Calculations on RbP2BiSe6 (P21, No. 4) (at the lattice parameters of KP2BiSe6) with HSE06@PBE yield a calculated band gap of 2.6 eV.
Calculations on ordered In0.75Ga0.25P (Pmmm, No. 47) (external pressure of 4.5 GPa) with PBEsol yield an average volume per atom of 19 Å^3/atom.
With PET-MAD-S 1.6 (machine-learned potential), we obtain for rock-salt SnSe (Fm-3m, No. 225) (remark: doubtful: it includes the strain energy of another functional's geometry) a total energy with respect to the Pnma structure of 28.17 meV/atom.
Calculations on BiNbO4 (I-4m2, No. 119) (external pressure of 15 GPa) with PBE yield an average volume per atom of 15 Å^3/atom. In the lab, BiNbO4 (P-1) at ambient pressure shows a volume of 13.55 Å³/atom (diffraction).